Computed values

HSE06@PBE run on rhombohedral C2GeSi (R3m, no. 160) finished: calculated widest DOS gap near the Fermi level E_F = 1.116 eV, calculated E_gap (HOMO-LUMO) = 1.116 eV
DFT-HSE06 run on spinel MgIn2O4 (Fd-3m), neutral In vacancy, 28-atom cell finished: calculated widest DOS gap near the Fermi level E_F = 1.504 eV, calculated E_gap (HOMO-LUMO) = 0.000 eV, maximum spin magnetic moment on a single atom = 0.439 μB
DFT-r2SCAN run on SrTiO3 (P4/mmm), neutral O vacancy (site 1 of 2), under +1.5% of biaxial strain in the (001) plane, 30-atom cell (remark: doubtful: the moment doesn't fit the electron count, so bands are partly filled on this k-mesh) finished: calculated widest DOS gap near the Fermi level E_F = 2.033 eV, calculated E_gap (HOMO-LUMO) = 0.000 eV; vs measured: undoped SrTiO3 (Pm-3m): band gap 3.2 eV (bulk)
DFT-PBEsol run on ClK, chlorine-site sulfur, on 1 of 16 sublattice sites finished: calculated widest DOS gap near the Fermi level E_F = 3.986 eV, calculated E_gap (HOMO-LUMO) = 0.000 eV; vs measured: undoped ClK (Fm-3m): band gap 8.5 eV
DFT-HSE06 run on monoclinic MgO2Zn (Cm, no. 8) finished: calculated widest DOS gap near the Fermi level E_F = 3.831 eV, calculated E_gap (HOMO-LUMO) = 3.831 eV; vs measured: Mg0.5Zn0.5O (alloy): band gap 4.5 eV (film)
PBEsol0 run on vacancy-ordered double perovskite Cs2GeCl6 (Fm-3m) (remark: doubtful) finished: calculated widest DOS gap near the Fermi level E_F = 4.263 eV
HSE06@PBE run on orthorhombic O2Si (Ima2, no. 46) finished: calculated widest DOS gap near the Fermi level E_F = 7.470 eV, calculated E_gap (HOMO-LUMO) = 7.470 eV; vs measured: O2Si (amorphous, fused silica): band gap 9.0 eV (298 K)
HSE06@PBE run on W3MoSe8 (Pmm2), neutral Se vacancy (site 4 of 4), 24-atom cell finished: calculated widest DOS gap near the Fermi level E_F = 0.975 eV, calculated E_gap (HOMO-LUMO) = 0.975 eV
DFT-HSE06 run on trigonal Ge7Si4Sn (P3m1, no. 156) finished: calculated widest DOS gap near the Fermi level E_F = 0.396 eV, calculated E_gap (HOMO-LUMO) = 0.396 eV
DFT-PBEsol run on trigonal HgSe2Te4Zn5 (P3m1, no. 156) finished: calculated widest DOS gap near the Fermi level E_F = 0.290 eV, calculated E_gap (HOMO-LUMO) = 0.290 eV
HSEsol run on cubic GaIn3N4 (P-43m, no. 215), neutral vacant indium site, calculated in a cell of 32 atoms finished: calculated widest DOS gap near the Fermi level E_F = 0.308 eV, calculated E_gap (HOMO-LUMO) = 0.210 eV, cell spin magnetic moment = 3 μB, maximum spin magnetic moment on a single atom = 0.549 μB
DFT-PBEsol run on LaAgOS (P4/nmm), neutral O vacancy, 32-atom cell finished: calculated widest DOS gap near the Fermi level E_F = 0.938 eV, calculated E_gap (HOMO-LUMO) = 0.000 eV